Calculated properties

Sc-Cu-Pb compound ScCuPb [F-43m, No. 216] / PBEsol / calculated band gap 0.00 eV
CoSi (cobalt silicide) [Pnma, No. 62], (001) biaxial strain, ε = +2.4% / PBEsol / average volume per atom 11.6 Å^3/atom
SrO₂ (strontium oxide) [Cmcm, No. 63], +2.25% strain along [001], no Poisson relaxation / r²SCAN+D3(BJ) (remark: without LO-TO splitting) / highest-frequency Γ mode without LO–TO splitting 888 cm^-1 [observed: unstrained SrO2 (I4/mmm): highest zone-centre phonon = 865 cm⁻¹ (powder, Raman)]
Mg₇ZnO₈ (magnesium zinc oxide) [Pmmm, No. 47] / HSE06+BSE / lowest direct exciton binding energy 0.865 eV / refractive index at 589 nm including excitonic effects 1.789
Li₃SbTe₄ [I-42m, No. 121] / AM05 / E_form -0.46 eV/atom
Ag5In [R32] / r²SCAN+D3(BJ) / E_form -0.04 eV/atom
LiYSSe [R3m, No. 160] / DD-r²SCANH / calculated band gap 2.92 eV
SrTeF6 [C2/m] / PBEsol / unit-cell edge length a 10.95 angstrom / cell length b 6.337 angstrom / cell length c 6.320 angstrom / density 3.055 g/cm^3 / ⟨d_NN⟩ 2.119 angstrom / ∠(a, c) of the conventional cell 125.3 deg